First-principles data

[r2SCAN meta-GGA] Ta7Pt6 (R-3m), -0.5% uniaxial strain along [11-20]: volume = 16.7 Å³/atom
[HSE06 hybrid DFT] Pb4Sn2Se5Te (P3m1), at 4 GPa (remark: doubtful: the k-mesh, or the interpolation on it, may be too coarse): volume = 27.8 Å³/atom
[PET-MAD-S 1.6 (machine-learned potential)] RuTi4Al5 (P4/mmm): volume = 15.7 Å³/atom
[r2SCAN+D3(BJ)] Sn2PSe2 (R-3m), under uniaxial strain of -1.6% in the [11-20] direction: volume = 24.1 Å³/atom
[DFT (PBEsol)] MgCdZn2O4 (I-4m2): volume = 10.6 Å³/atom
[r2SCAN+D3(BJ)] Si2H2Cl4 (P21/c), 1 GPa: volume = 20.9 Å³/atom
[DFT (PBEsol)] MgBeSe2 (P3m1): volume = 21.3 Å³/atom
[GFN1-xTB (tight binding)] Pd6Se (R-3m): volume = 15.7 Å³/atom
[vdW-DF3-opt1] LiIrSn2O6 (R3): volume = 11.4 Å³/atom
[r2SCAN meta-GGA] YZr3N4 (P63/mmc): volume = 12.6 Å³/atom
[DFT (PBEsol)] Ga7P2As3Sb2 (Cm): volume = 23.4 Å³/atom
[r2SCAN meta-GGA] MoAs2 (molybdenum diarsenide) (Cmc21), 6 GPa: volume = 16.5 Å³/atom; vs experimental value: MoAs2 (C2) at ambient pressure: volume = 16.77 Å³/atom (diffraction)
[PET-OMat-S (machine-learned potential)] Hf3Zr3PtCu (R3): volume = 20.0 Å³/atom
[r2SCAN+D3(BJ)] TiZr3S4Se4 (P3m1): volume = 23.2 Å³/atom
[DFT-LDA] InSb (indium antimonide) (P42/mnm): volume = 36.0 Å³/atom; vs experimental value: InSb (F-43m): volume = 33.85 Å³/atom (diffraction)
[PET-OMat-S+D3(BJ) (machine-learned potential)] CO2 (carbon dioxide) (Pa-3), 6 GPa: volume = 11.3 Å³/atom; vs experimental value: CO2 (Pa-3) at ambient pressure: volume = 14.82 Å³/atom (150 K, diffraction)
[r2SCAN meta-GGA] Ga4SbP3 (P63mc): volume = 22.2 Å³/atom
[HSE06+D3] C16H4F6N2S2 (P-1): volume = 12.2 Å³/atom; vs experimental value: volume = 11.86 Å³/atom (93 K, diffraction)
[CHGNet 0.3.0+D3(BJ) (machine-learned potential)] Fe4Si3Ge3 (C222): volume = 12.5 Å³/atom
[DFT (PBEsol)] Pt (Fm-3m), -3.6% uniaxial strain along [001]: volume = 15.1 Å³/atom; vs experimental value: unstrained Pt (Fm-3m): volume = 15.09 Å³/atom (diffraction)
[HSE06+D3] C6H6N4O2 (P-1), (001) plane strained biaxially by -1.5%: volume = 9.1 Å³/atom; vs experimental value: unstrained C6H6N4O2 (P-1): volume = 9.31 Å³/atom (153 K, diffraction)
[DFT-LDA] SnSSe (P63mc), +3% biaxial strain in the (0001) plane: volume = 23.9 Å³/atom
[PET-OMat-S (machine-learned potential)] Na3Cu3P2S8 (P1): volume = 20.7 Å³/atom
[optB86b-vdW] Sn2MnTe4 (C2/m), spins parallel: volume = 29.9 Å³/atom